Simulation summary

- Ge1 Ir4 Mn3 (P-6m2): r²SCAN theoretical band-gap energy 0.00 eV
- O3 Sr1 V1 (P63/mmc): r²SCAN theoretical band-gap energy 0.00 eV
- Ag4 S3 Zn1 (P1): r2SCAN+rVV10 theoretical band-gap energy 1.17 eV
- Al1 Mg1 S5 Sc1 Zn1 (P3m1): HSE theoretical band-gap energy 1.87 eV
- Cu1 Ga1 Li1 Mn1 (F-43m): r²SCAN theoretical band-gap energy 0.00 eV
- O4 Ru1 Ti1 (I41md): HSE theoretical band-gap energy 1.45 eV
- Ga2 O5 Sn2 (P21): r2SCAN+rVV10 theoretical band-gap energy 2.39 eV
- Ba4 Mn3 O10 (Cmce): HSE theoretical band-gap energy 3.68 eV
- F7 Mn2 Mo1 (P21): r2SCAN+U theoretical band-gap energy 4.09 eV
- VSiF7 (P-3): r2SCAN+U+rVV10 theoretical band-gap energy 1.59 eV
- chalcopyrite CuBSe2: HSE theoretical band-gap energy 2.39 eV
- Cu2 Mo1 O5 (P21/c): r2SCAN+U theoretical band-gap energy 1.03 eV
- copper stannate (Ibca): r2SCANh theoretical band-gap energy 2.54 eV
- PbFe2O4 (P21): HSE theoretical band-gap energy 3.95 eV
- Cd3Te2Se (Imm2): HSE theoretical band-gap energy 1.41 eV
- Co1 Fe7 Zr4 (P-3m1): r²SCAN theoretical band-gap energy 0.00 eV
- As1 Bi3 Mg6 (R-3): HSE06 with spin-orbit coupling theoretical band-gap energy 0.37 eV
- zinc aluminum selenide (I-4): DD-RSH-CAM with spin-orbit coupling theoretical band-gap energy 3.77 eV; vs expt.: band gap = 3.52 eV (13 K, optical energy gap)
- Cs12 Pb5 S4 Sn3 Ti1 (P1): r2SCAN+rVV10 theoretical band-gap energy 1.03 eV
- O6 Os1 Pb2 Rh1 (C2/m): HSE theoretical band-gap energy 0.70 eV
- O7 V2 W1 (P-1): r2SCAN+U+rVV10 theoretical band-gap energy 0.46 eV
- Sc3N (R3m): r²SCAN theoretical band-gap energy 0.00 eV
- Sb3 Te5 (P21/m): r2SCAN+rVV10 theoretical band-gap energy 0.08 eV
- La1 Mg3 N3 (Pnma): r²SCAN theoretical band-gap energy 1.76 eV